Computed values

According to DFT (r2SCAN), Sc2In3AlN6 (space group Fmmm, #69) (ordered Fmmm structure with 67% unlike-atom pairs) has a mean electron effective mass of 0.16 electron masses.
At the DFT-PBE level, MgGeAs2 (space group Pna21, #33) (remark: doubtful) shows a mean electron effective mass of 0.07 electron masses.
According to DFT-PBEsol, orthorhombic tridymite (SiO2) (space group C2221, #20) ([100] axis strained uniaxially by +1%) has a mean electron effective mass of 0.56 electron masses. Experiment gives SiO2 (amorphous) an electron mass of 0.5 m_e (film, tunnelling effective mass, thermally grown thin oxide, Fowler-Nordheim tunnelling).
According to DFT-PBEsol, Cd4Te3Se (space group P-43m, #215) has a mean electron effective mass of 0.05 electron masses.
At the DFT-PBE level, Sr2HfTiO6 (space group Pmm2, #25) shows a mean electron effective mass of 1.31 electron masses.
According to DFT-PBE, Sn2PtS5Se (space group Cm, #8) (remark: doubtful: the k-points may have missed a band edge, or a crossing of bands) has a mean electron effective mass of 0.71 electron masses.
According to DFT (r2SCAN), PbBi2SnO6 (space group R32, #155) has a mean electron effective mass of 2.07 electron masses.
According to DFT-PBEsol, LiMnPO4 (space group Pnma, #62) ([001] axis strained uniaxially by -1.5%) (remark: not the ground state; doubtful) has a mean electron effective mass of 2.51 electron masses.
At the DFT (LDA) level, HAlO2 (space group Pa-3) (+2.4% uniaxial strain along [001], other dimensions held) shows a mean electron effective mass of 0.37 electron masses.
At the GFN1-xTB (tight binding) level, HfSi5C6 (space group P3m1, #156) shows a mean electron effective mass of 4.31 electron masses.
According to GFN1-xTB (tight binding), WMo3S8 (space group Imm2, #44) (under +1.8% shear between [100] and [001]) (remark: doubtful: it relaxed to a cell whose proportions differ from the given one's by over 8%) has a mean electron effective mass of 0.84 electron masses.
At the TPSS level, Si4SSe7 (space group C2, #5) shows a mean electron effective mass of 0.51 electron masses.
According to mBJ, ScYSi2O7 (space group C2) has a mean electron effective mass of 3.14 electron masses.
According to DFT (LDA), thortveitite-type Cd2As2O7 (space group C2/m, #12) ((001)-plane biaxial strain: +1.5%, cell clamped out of plane) has a mean electron effective mass of 0.27 electron masses.
According to DFT (LDA), MgGeN2 (space group P3m1) has a mean electron effective mass of 0.15 electron masses.
According to PBE+D3(BJ), InGa3Se3S (space group P3m1, #156) (+2.25% isotropic strain within the (0001) plane) has a mean electron effective mass of 0.09 electron masses.
According to DFT-PBE, alpha-Ga2O3 (space group R-3c, #167) has a mean electron effective mass of 0.21 electron masses. In the lab, Ga2O3 (alpha (corundum, rhombohedral), R-3c) shows an electron mass of 0.297 m_e (film, in the basal plane, infrared ellipsometry).
At the DFT-PBEsol level, Hf2Zr2SnS10 (space group P-3m1, #164) ((0001)-plane biaxial strain: +1.5%, cell clamped out of plane) shows a mean electron effective mass of 0.55 electron masses.
According to DFT (LDA), RuO4 (space group C2/c, #15) (at 4 GPa) has a mean electron effective mass of 1.70 electron masses.
According to GLLB-SC, a sheet of WMoS3Se (+1.6% uniaxial strain in its plane, at right angles to a shortest lattice vector) has a mean electron effective mass of 0.37 electron masses.
At the DFT-PBEsol level, Ca2SrTi3O9 (space group Amm2, #38) ([100] axis strained uniaxially by -4.5%) shows a mean electron effective mass of 0.72 electron masses.
At the DFT-PBEsol level, Sc2Al3B3N8 (space group Pm) shows a mean electron effective mass of 1.16 electron masses.
According to MS2, ilmenite CdSnO3 (space group R-3, #148) has a mean electron effective mass of 0.18 electron masses.
At the DFT-PBEsol level, Rb2K3Cl5 (space group C2/m, #12) shows a mean electron effective mass of 0.38 electron masses.